## Cs6Li4MgAs28 (Fd-3m)
HSE06 results
mean atomic volume: 45.7 Å^3/atom

## Ba2O6PtSi (C2/c, No. 15)
r²SCAN results
mean atomic volume: 16.1 Å^3/atom

## CrO4Os (I41md, No. 109)
r2SCAN+rVV10 results
mean atomic volume: 10.2 Å^3/atom

## MgNPS2 (Pna21, No. 33)
r2SCAN+rVV10 results
mean atomic volume: 18.1 Å^3/atom

## IrMg2O4 (C2/m, No. 12)
r²SCAN results
mean atomic volume: 10.0 Å^3/atom

## CoPd3Zn4 (Im-3m, No. 229), spin-unpolarized
r²SCAN results
mean atomic volume: 13.3 Å^3/atom

## HgThMoSe6 (P1)
r2SCAN+rVV10 results
mean atomic volume: 27.3 Å^3/atom

## Rb2PdSe2 (Immm)
r2SCAN+rVV10 results
mean atomic volume: 28.8 Å^3/atom

## VMoN2 (P63/mmc)
r²SCAN results
mean atomic volume: 9.6 Å^3/atom

## InN3Sc2 (P-3m1, No. 164), spin-unpolarized
r²SCAN results
mean atomic volume: 11.8 Å^3/atom

## Er8Mn7O24 (P-1)
r2SCAN+U results
mean atomic volume: 11.0 Å^3/atom

## LiZnIn3Bi4 (R3m)
r2SCAN+rVV10 results
mean atomic volume: 32.4 Å^3/atom

## N3ScSrZr (P21/m, No. 11)
r²SCAN results
mean atomic volume: 13.5 Å^3/atom

## ScSi3 (Cmcm, No. 63)
r²SCAN results
mean atomic volume: 16.7 Å^3/atom

## Cd4Se3Te (P-4m2, No. 115)
r2SCAN+rVV10 results
mean atomic volume: 29.9 Å^3/atom

## B3CaLaN6Th (P-1, No. 2)
r2SCAN+rVV10 results
mean atomic volume: 12.2 Å^3/atom

## Ca3O5Ru (P212121, No. 19)
r²SCAN results
mean atomic volume: 13.6 Å^3/atom

## BiIrO3 (P21/m, No. 11)
r2SCAN+rVV10 results
mean atomic volume: 13.2 Å^3/atom

## MnO7RuS (P-1, No. 2)
HSE06+D3 results
mean atomic volume: 13.9 Å^3/atom

## La2NiFeO6 (P21/c)
r2SCAN+U results
mean atomic volume: 11.8 Å^3/atom

## C4CuEr2Fe2NiTb2 (P-4m2, No. 115)
r²SCAN results
mean atomic volume: 15.3 Å^3/atom

## Ge2Se7W (P1, No. 1)
r2SCAN+rVV10 results
mean atomic volume: 26.0 Å^3/atom

## Nd2PbPd (P21/c, No. 14)
r²SCAN results
mean atomic volume: 27.6 Å^3/atom

## Na3SiB3O8 (P-4)
r²SCAN results
mean atomic volume: 9.5 Å^3/atom

## Mo3O12Rh (P1, No. 1)
r2SCAN+U results
mean atomic volume: 12.9 Å^3/atom

## CuO3Zn3 (Pmm2, No. 25)
r²SCAN results
mean atomic volume: 11.8 Å^3/atom

## Al4Mn4Pt3 (P4/mmm, No. 123)
r²SCAN results
mean atomic volume: 15.1 Å^3/atom

## Co2Fe3Th (P6/mmm, No. 191)
r2SCAN+rVV10 results
mean atomic volume: 14.9 Å^3/atom

## Cu2HfNb (P-1, No. 2)
r²SCAN results
mean atomic volume: 15.5 Å^3/atom

## Ag2ScSbO5 (P3)
r2SCAN+rVV10 results
mean atomic volume: 13.7 Å^3/atom

## T′-CuLa2O4 (I4/mmm, No. 139)
HSE06 results
mean atomic volume: 14.3 Å^3/atom
experiment: CuLa2O4 (Cmce): volume = 13.58 Å³/atom (diffraction)

## tetragonal chalcocite (Cu2S), spin-unpolarized
r2SCAN+rVV10 results
mean atomic volume: 14.3 Å^3/atom
experiment: Cu2S (P43212): volume = 15.02 Å³/atom (diffraction)